DFT results

With PET-OMat-S (machine-learned potential), we obtain for Ag3Mg5 in Amm2 (remark: without LO-TO splitting) a highest zone-center phonon frequency of 257 cm-1. Calculations on HfVGe2 in R-3m with PET-OMat-S (machine-learned potential) (remark: without LO-TO splitting) yield a highest zone-center phonon frequency of 265 cm-1. As measured, HgCl (I4/mmm) has a highest zone-centre phonon of 279 cm⁻¹ (Raman and infrared spectroscopy). Calculations on HgCl in I4/mmm with PBEsol+D3(BJ) (remark: doubtful: it relaxed to a cell whose proportions differ from the given one's by over 8%; without LO-TO splitting) yield a highest zone-center phonon frequency of 268 cm-1. Calculations on Cu2AuAl in Fm-3m with PBE (remark: without LO-TO splitting) yield a highest zone-center phonon frequency of 223 cm-1. In experiments on Si0.5Ge0.5 (diamond-type random alloy, Fd-3m), the highest zone-centre phonon is 490 cm⁻¹ (film, 300 K, Raman scattering). With PET-MAD-S 1.6 (machine-learned potential), we obtain for SiGe in P3m1 (3 GPa) (remark: without LO-TO splitting) a highest zone-center phonon frequency of 505 cm-1. With LDA, we obtain for LaNi2Ge2 in I4/mmm (remark: without LO-TO splitting) a highest zone-center phonon frequency of 249 cm-1. With PBE, we obtain for a sheet of Sb2SeTe2 (+1% biaxial strain in its plane) (remark: without LO-TO splitting) a highest zone-center phonon frequency of 173 cm-1. With PET-OMAD-S (machine-learned potential), we obtain for CaMgW2Se8 in I-4 (remark: without LO-TO splitting) a highest zone-center phonon frequency of 309 cm-1. Calculations on GeSiN2 in R3m with PBE+D3(BJ) (remark: without LO-TO splitting) yield a highest zone-center phonon frequency of 903 cm-1. Calculations on CoCrF4 in Cmmm with SevenNet-l3i5 (machine-learned potential) (remark: without LO-TO splitting) yield a highest zone-center phonon frequency of 435 cm-1. Calculations on HfZr3N4 in Cmmm with PET-OMat-S (machine-learned potential) (remark: without LO-TO splitting) yield a highest zone-center phonon frequency of 491 cm-1. Calculations on Cd6SSe4Te in P3m1 with PBE (remark: without LO-TO splitting) yield a highest zone-center phonon frequency of 259 cm-1. With MACE-MPA-0 (machine-learned potential), we obtain for GaAl4As4Bi in R3m (remark: without LO-TO splitting) a highest zone-center phonon frequency of 345 cm-1. Calculations on an atomically thin sheet of GeSe with PBE (remark: without LO-TO splitting) yield a highest zone-center phonon frequency of 232 cm-1. With PET-MAD-S 1.6 (machine-learned potential), we obtain for VWSi2 in Pmmm (remark: without LO-TO splitting) a highest zone-center phonon frequency of 412 cm-1. Calculations on Ga2AlAs3 in Imm2 (+0.8% uniaxial strain along [010]) with PBEsol (remark: without LO-TO splitting) yield a highest zone-center phonon frequency of 353 cm-1.